Q: What does PBEsol ΔSCF on r²SCAN+rVV10 geometries give for a Si atom (in C3H9O3Si; bonded to O and 2 C, and to O of the surface) of the adsorbed product of the step O-SiMe3* + O3 → O-SiMe2(OOOMe)* (earlier: SiMe3(NMe2) binds at O-H and loses NMe2 as HNMe2) on α-cristobalite SiO2(101) with 4.9 single silanols per nm² (coverage 0.61 per nm²) (remark: its lab check passed, but had no case like this; the product may have lower forms)?
A: The binding energy Eb of the silicon 2p3/2 level with respect to the vacuum level of the surface without adsorbates (calibrated to one measured line) is 107.37 eV and the Si 2p3/2 binding energy shift relative to the substrate peak is -1.03 eV.

Task: estimate the r²SCAN+rVV10//rev-vdW-DF2 result for cyclo[CH2CH2CH2CH2CH2CH2CH2CH2] adsorbed on Rh(111) (remark: the same calculation in rev-vdW-DF2 missed its lab check on binding energies; the slab's lower magnetic state isn't used).
Answer: ΔG_ads (harmonic approximation, 200 °C, 10 Pa) 0.06 eV, ΔG_ads (harmonic approximation, 300 °C, 10 Pa) 0.31 eV and ΔG_ads (harmonic approximation, 400 °C, 10 Pa) 0.56 eV

Task: estimate the LAK on r²SCAN geometries result for an O atom (bonded to 1 In and 3 Zn at 1.98 to 2.18 Å) in amorphous In-Zn oxide (In:Zn = 1:3) (defect-free, quenched sample 1) (remark: such values missed their lab check; a learned potential made the glass).
Answer: ¹⁷O quadrupole coupling constant (C_Q) 2.15 MHz

Q: What does optB88-vdW//rev-vdW-DF2 give for the elementary step MoF₆* + SiI₃* → MoF₅* + SiFI₃* on Si-terminated tetragonal MoSi₂(112) (remark: the same calculation in rev-vdW-DF2 missed its lab check; only an estimate, as no saddle converged; further bonds break past the saddle)?
A: The Ea relative to separately adsorbed reactants is 1.27 eV.

Task: estimate the r2SCAN meta-GGA result for interstitial H in amorphous In-Ga oxide (In:Ga = 1:2) (Fermi level at the conduction band minimum, against ½H2) (remark: a learned potential made the glass; not checked against measurements; some of its traps are shallow in r2SCAN, and may ionise in a larger cell).
Answer: formation energy spread (1σ) over sites at charge -1 0.38 eV

Q: What does ωB97M-V/C-PCM//B3LYP-D4 give for the aqueous cleavage of the Si-O bond of Si(OSi(OH)3)F2-OSi(OH)3 (a cluster model of SiO2) by HF with H3O⁺ (associative mechanism, 3 additional explicit waters, preformed etchant complex at 1 mol/L) (remark: this method missed its lab check)?
A: The ΔG‡ at 25 °C (maximum rise in G from the reactants or any prior minimum) is 53.8 kJ/mol and the log10 of the per-bond transition state theory rate in s⁻¹ at 25 °C with 1 M preformed etchant complex is 3.4.

Q: What does PBEsol on r²SCAN geometries give for dissolved Ru in Os (P63/mmc) (remark: the same calculation in r2SCAN missed its lab check on differences between solutes)?
A: The Q_vac (equilibrium, from the most stable site) is 6.71 eV.

Task: estimate the r²SCAN-D4//ωB97X-D3(BJ) result for the gas-phase dissociative electron attachment e⁻ + SnMe3F → SnMe2F⁻ + CH3 (remark: not checked against measurements).
Answer: thermodynamic energy threshold E_thr at 0 K 0.65 eV

Q: What does r²SCAN+rVV10 give for the reaction Hf(NEtMe)4 → Hf(NEtMe)3* + NEtMe* (Hf(NEtMe)4 = tetrakis(ethylmethylamido)hafnium) at a full inhibitor layer of butanethiol (bound by BuSH → C4H9* + S* + ½ H2; 2.7 per nm²) on bare W(110) (1.48 nm² cell) (remark: the inhibitors move aside, over an unknown barrier)?
A: The atoms-in-molecules (AIM) charge of the reacting W atom at the transition state is 0.42 e, the atoms-in-molecules (AIM) charge of the reacting Hf atom at the transition state is 2.36 e and the atoms-in-molecules (AIM) charge of the reacting N atom at the transition state is -1.15 e.

Q: What does HSE06-D3(BJ)//r²SCAN+rVV10 give for the reaction N-H* + HfCl4 → N-HfCl3* + HCl at a full inhibitor layer of trichloro(propyl)silane (bound by Si(nPr)Cl3 + H* → SiC3H7Cl2* + HCl; 2.6 per nm²), less one molecule per cell, on amorphous Si₃N₄ surface with 4.3 NH₂ nm⁻² and 4.3 NH nm⁻² (in-plane cell area 1.16 nm²) (remark: not checked against measurements; an unconfirmed saddle; its edge-sharing tetrahedra may be unusually reactive; one patch of a glass that a learned potential made; the slab has a lower form)?
A: The ΔE‡ relative to the separated reactants is 0.85 eV, the activation barrier relative to the adsorbed state is 1.50 eV and the shift of the transition-state energy by the inhibitor, inhibited less uninhibited surface, each at its best site is 2.35 eV.

Q: What does HISS give for an O vacancy near the interface of amorphous SiO2 on amorphous InGaZnO4 (2.2 Å into the amorphous InGaZnO4 from interface 2, at a site bonded to 1 Ga + 2 Zn) (remark: one site in one model; shallow levels aren't counted; the defect moves or rebonds away from this site; a lower structure may be missing)?
A: The thermodynamically stable charge state with EF at the valence band maximum of amorphous InGaZnO₄ is 2 e and the stable charge state with the Fermi level at the conduction band minimum of a-InGaZnO₄ is 0.00 e.

Q: What does B2GP-PLYP-D3(BJ)//ωB97X-D3(BJ) give for the gas-phase electron-impact dissociative ionization B(CF₃)₃ + e⁻ → CF₃⁺ + B(CF₃)₂ + 2e⁻ (remark: not checked against measurements)?
A: The thermodynamic energy threshold E_thr at 0 K is 13.29 eV.

Task: estimate the DFT (PBEsol) result for YHg (Pm-3m).
Answer: a-axis length 3.666 Å
In experiments on it, a = 3.682 Å (diffraction).

Task: estimate the RPBE//rev-vdW-DF2 result for BBB adsorbed on Ni/Si-terminated NiSi(111) (remark: the same calculation in rev-vdW-DF2 missed its lab check; the surface itself rearranges).
Answer: formation energy w.r.t. BH₃(g) + H₂(g) -1.34 eV

Q: What does transition-state theory on HSE06-D3(BJ)//r²SCAN+rVV10 give for butanethiol adsorbed on amorphous HfO2 with 6.7 F per nm² (1.19 nm² cell) (remark: not checked against measurements; includes a rearrangement of the surface; one patch of a glass that a learned potential made; the slab has a lower form)?
A: The Arrhenius E_des for intact molecular desorption at 250 °C is 1.38 eV, the log10 k_des (k_des in s⁻¹) for desorption of the intact molecule at 150 °C is 1.5, the log10 k_des (k_des in s⁻¹) for desorption of the intact molecule at 250 °C is 4.7, the log10 k_des (k_des in s⁻¹) for desorption of the intact molecule at 350 °C is 6.8 and the log10 k_des (k_des in s⁻¹) for desorption of the intact molecule at 450 °C is 8.3.

Task: estimate the r²SCAN+rVV10 result for HfCl4 adsorbed on a full inhibitor layer of diethyl disulfide (bound by Et2S2 → 2 C2H5S*; 2.5 per nm²), less one molecule per cell, on clean ruthenium (0001) surface (in-plane cell area 1.57 nm²) (remark: not checked against measurements).
Answer: energy change on adsorption of the intact molecule (negative if bound) -3.12 eV